Within HSE06, CsOsBr6 in R-3m (at 4 GPa) is found to have a volume change of -20.76 %. Within HSE06, Be$_2$SnPbAs$_4$ in I$\bar{4}$, no. 82 (external pressure of 4 GPa) is found to have a V/N of 21.4 Å3/atom. ErNiO$_2$ in R$\bar{3}$m, no. 166 was studied in SevenNet-0 (machine-learned potential) (remark: not the ground state; doubtful: it relaxed to a cell whose proportions differ from the given one's by over 8%), where its V/N equals 14.9 Å3/atom. Within optPBE-vdW, Hf$_2$MoMn$_3$ in R$\bar{3}$m, no. 166 is found to have a heat of formation of -0.24 eV/atom. Within r2SCAN, Sc$_6$Ru$_3$Rh$_2$ in Immm, no. 71 is found to have a heat of formation of -0.70 eV/atom. TiVNiSi$_3$ in Amm2, no. 38 (same cell size and shape as TiNbNiSi$_3$) was studied in PBEsol, where its computed bandgap energy equals 0.00 eV. Within DD-PBE0, InAl5P2As4 in P3m1 (-1.5% biaxial strain in the (0001) plane) is found to have a computed minimum direct band gap of 1.779 eV and a median energy of optical transitions of 5.021 eV. Within PBEsol+DMFT, Hf3Ti3CoSeS in P-6 (+1.6% biaxial strain in the (0001) plane) is found to have a largest screened d-shell local moment in the paramagnetic phase of 0.115 μB, a max. d-shell μ$_{inst}$ of 1.615 μB and a quasiparticle mass enhancement factor m*/m$_b$ of 1.152. SOCl$_2$ in P2$_1$/c, no. 14 (external pressure of 1 GPa) was studied in r²SCAN+D3(BJ) (remark: doubtful), where its conduction-band effective mass equals 2.52 m_e. Within r²SCAN+D3(BJ), VSeS in R$\bar{3}$m, no. 166 is found to have a DOS near E$_F$ (about ±0.4 eV) of 0.537 states/eV per atom, a spin polarization P close to the Fermi level of 49.34 % and a largest atomic spin magnetic moment of 1.155 μB. B3P2As in Pmm2 (at 16 GPa) was studied in GW (G0W0 from PBE), where its computed bandgap energy equals 1.62 eV. Within EAM (force field), Ni$_2$AgCu$_3$Al$_2$ in R3m, no. 160 (remark: without LO-TO splitting) is found to have a maximum zone-center phonon frequency (no LO-TO splitting) of 278 1/cm. Cu4 Pb4 S1 Se4 Te1 in P-1 was studied in PBEsol0, where its computed minimum direct band gap equals 1.391 eV. C3Se8 in P-1 was studied in rev-vdW-DF2, where its computed minimum direct band gap equals 1.053 eV. Within PET-MAD-S 1.6 (machine-learned potential), CaWSe$_4$ in P2/c, no. 13 is found to have a lowest optical phonon frequency at Γ (imaginary shown as negative) of 47.89 1/cm. Rb$_2$CdPbTe$_4$ in I$\bar{4}$2m, no. 121 was studied in BEEF-vdW (remark: doubtful: the gap is so narrow that the bands may be crossed or inverted), where its computed minimum direct band gap equals 0.364 eV. Within r2SCAN, In$_4$Al$_3$N$_7$ in R3m, no. 160 (same cell size and shape as Sc$_4$Al$_3$N$_7$) is found to have a harmonic mean of the directional hole effective masses of 0.678 m_e. La3GeS2 in C2/m (C2/m order) was studied in PET-OMAD-S (machine-learned potential), where its heat of formation equals -1.68 eV/atom. Within mBJ, CsRbLi$_2$GeO$_4$ in P$\bar{1}$, no. 2 (same cell size and shape as CsRbLi$_2$SiO$_4$) is found to have a computed bandgap energy of 6.09 eV. Within rVV10, TlCrO$_2$Cl$_2$ in Pmm2, no. 25 (ferromagnetic order) is found to have a magnetic moment per atom of 0.50 μB/atom. LaMn2Sn2N in Cmmm was studied in PET-OMat-S (machine-learned potential), where its modulus of rigidity (Hill average) equals 37.01 GPa, its modulus of elasticity (Hill average) equals 95.82 GPa, its ω$_{max}$(Γ) of the simulation cell equals 383.9 1/cm, its Hill-averaged Poisson ratio equals 0.294, its aggregate compressional wave velocity V$_P$ equals 4.158 km s⁻¹ and its v$_t$ (polycrystal) equals 2.244 km s⁻¹. Within r2SCAN, Ag$_7$Mg in Fmmm, no. 69 is found to have a computed bandgap energy of 0.00 eV. Within HSE06, MnGe3SSe3 in Cm (remark: not the ground state) is found to have a magnetic moment per atom of 0.62 μB/atom. Within HSE06, SnSb$_2$O$_6$ in C2/c, no. 15 (biaxially strained by -1.6% in the (001) plane) is found to have a computed bandgap energy of 0.45 eV. Na$_3$Cu$_3$As$_2$Se$_2$S$_6$ in P1, no. 1 (same cell size and shape as Na$_3$Cu$_3$P$_2$Se$_2$S$_6$) was studied in PBEsol (remark: doubtful), where its harmonic mean of the directional hole effective masses equals 1.086 m_e. Within PBEsol, NaBaP in F$\bar{4}$3m, no. 216 is found to have a V/N of 31.9 Å3/atom. Experiment gives NaBaP (P-62m) a volume of 28.37 Å³/atom (diffraction). Within r2SCAN, PdSn$_3$P$_4$ in Fmm2, no. 42 is found to have a computed bandgap energy of 0.00 eV. Within HSE06, Na$_2$ThSb$_2$ in P$\bar{3}$m1, no. 164 is found to have a computed minimum direct band gap of 1.602 eV. Cs$_4$K$_2$SbP in P$\bar{6}$m2, no. 187 (uniaxial strain ε = +2% along [0001]) was studied in SCAN, where its conduction-band effective mass equals 0.20 m_e. Within HSE06, Co3Mo2Al in P4/mmm (on the lattice of Ti3Mo2Al) is found to have a DOS near E$_F$ (about ±0.2 eV) of 0.364 states/eV per atom, a spin polarization P close to the Fermi level of 26.14 % and a largest atomic spin magnetic moment of 2.048 μB. Within LDA, Ca$_2$GeO$_4$ in Ama2, no. 40 (same cell size and shape as Sr$_2$GeO$_4$) is found to have a conduction-band effective mass of 0.39 m_e. Within PBEsol, CoPd$_2$Zn in P4mm, no. 99 (+1.5% biaxial strain in (001), no Poisson relaxation) is found to have a computed bandgap energy of 0.00 eV.